[r²SCAN] Mg₂Ag₅Sn (Pbam, No. 55), neutral Mg vacancy defect: change of the net moment by a vacancy = 0.00 μB
[the study of adsorption in HSE06 (starting from r2SCAN's structures)] Hf₂CuAs (P2₁/m, No. 11), (111) face: adsorption energy of H by HSE06 = -1.03 eV
[r²SCAN] La₂InTe (P4/mmm, No. 123), (110) face: surface energy = 0.60 J/m²
[r2SCAN+rVV10] Pb₃As₂ (R3̄m, No. 166), (0001) face: surface energy = 0.31 J/m²
[r2SCAN+rVV10] Bi₅Cu₄S₁₀ (C2/m, No. 12): volume = 21.5 Å³ per atom [experimental value: volume 22.17 Å³/atom (diffraction)]
[r²SCAN] LaNiSb (P63/mmc), (11-24) surface, no spin: surface energy = 0.92 J/m²
[HSE] CuHgSI (Pna21): computed least direct gap = 1.75 eV, computed band gap with spin-orbit coupling = 1.69 eV
[r²SCAN] Fe₈Al₃ (R3̄m, No. 166): energy of formation = -0.14 eV per atom
[r²SCAN] Ti₂CoNi (P4/mmm, No. 123): elongation of the equilibrium shape = 1, flatness of the equilibrium shape = 1, mean surface energy of the equilibrium shape = 2.04 J/m², formation energy of a 5 nm particle = -0.145 eV per atom, sphericity of the equilibrium shape = 0.93
[r²SCAN] La₃NiPt (R3, No. 146), (0001) face, spin polarization neglected: surface energy = 0.83 J/m²
[r²SCAN] InSbO₂ (P6₃/mmc, No. 194), (101̄1) face: adsorption energy of whole H2 in r2SCAN = -0.07 eV
[HSE] In2WO6 (P212121): computed least direct gap = 4.26 eV, computed band gap with spin-orbit coupling = 4.23 eV, density = 7.67 g/cm³, energy above competing phases = 41 meV/atom
[r2SCAN+rVV10] InSiTe₃ (R3̄, No. 148): energy of formation = -0.30 eV per atom
[HSEsol] ordered Cd₀.₅Zn₀.₅Se (P4̄m2, No. 115): computed least direct gap = 1.74 eV, computed band gap with spin-orbit coupling = 1.60 eV, density = 5.58 g/cm³, energy above competing phases = 13 meV/atom [experimental value: Cd0.5Zn0.5Se (alloy, F-43m): band gap 2.1 eV (experimental value quoted from Adachi's 2009 compilation)]
[GGA-PBEsol] TiMoAl₆ (P4/mmm, No. 123): shear modulus = 95 GPa, Young's modulus = 230 GPa
[r²SCAN] scheelite-type YCrO₄: density = 4.84 g/cm³, energy above competing phases = 12 meV/atom, cohesive energy = 5.99 eV/atom
[r²SCAN] Ba3Ru2O9 (R-3m): density = 6.53 g/cm³, energy above competing phases = 15 meV/atom, cohesive energy = 5.18 eV/atom, states at Fermi level = 0.48 per eV per atom
[PET-MAD, by classical dynamics at 300 K] ZrNb₅C₄ (C2/m, No. 12), temperature: 1600: linear thermal expansion at 300 K in dynamics under a universal potential = 6.3 10⁻⁶/K
[r2SCAN+rVV10] TlSbP2S6 (P21), (10-1) surface: ionization potential = 6.18 eV
[r²SCAN] YNiGe2 (Cmcm): shear modulus = 45 GPa, Young's modulus = 119 GPa
[r²SCAN] ordered Ta₀.₈₇₅Nb₀.₁₂₅ (I4/mmm, No. 139), (101) face: surface energy = 2.80 J/m²
[HSE] CaCO3 (P-1): computed band gap = 6.82 eV
[r²SCAN] Mo2O5 (I-4): energy of formation = -2.08 eV per atom
[r²SCAN] alpha-ThSi2-type LaGe₂, (110) face: surface energy = 0.66 J/m²